Calculated properties

MACE-MPA-0 (machine-learned potential) predicts that cubic perovskite PbGeO₃ has a cell volume per atom of 12.0 A^3/atom. When PbGeO3 (R-3) is measured, the volume is 17.08 Å³/atom (293 K, diffraction).
r2SCAN gives a neutral Al vacancy defect (VAl) (site 3 of 3) in La₂Au₃GaAl₄ in P-4m2, tetragonal (30-atom cell) an average outward movement of the atoms coordinating the defect site of -0.193 Å and a largest displacement of a host atom of 0.468 Å.
HSEsol gives SrPtAs(11-20) in P-6m2, hexagonal (6.4 Å film) a workfunction of 3.75 eV.
HISS gives CoPtNi₃(110) in I4mm, tetragonal (5.5 Å film) an electronic density of states near the Fermi level (within about 0.2 eV) of 0.253 states/eV per atom, an electron spin polarization in an energy window around EF of -16.70 % and a max. atomic spin moment ms of 2.128 Bohr magnetons.
PET-OMAD-S (machine-learned potential) predicts that L12 TaRh₃(111) (17.8 Å film) has a γ_surf of 2.36 J/m2.
r2SCAN gives Cd₃ZnS₂Te₂ in P3m1, trigonal a lattice parameter along the a axis of 4.314 Å and a length of lattice vector c of 14.14 Å.
GLLB-SC predicts that a 2D sheet of CdI₂ in P-3m1, trigonal (1 layer) has a computed min. direct gap of 4.090 eV. When CdI2 (P63mc) is measured, the smallest direct gap is 3.8 eV (at an unstated temperature, by optical reflectivity, on a single crystal).
TASK gives TaNi₃(0001) in P6₃/mmc, hexagonal (8.5 Å film) a workfunction of 4.61 eV.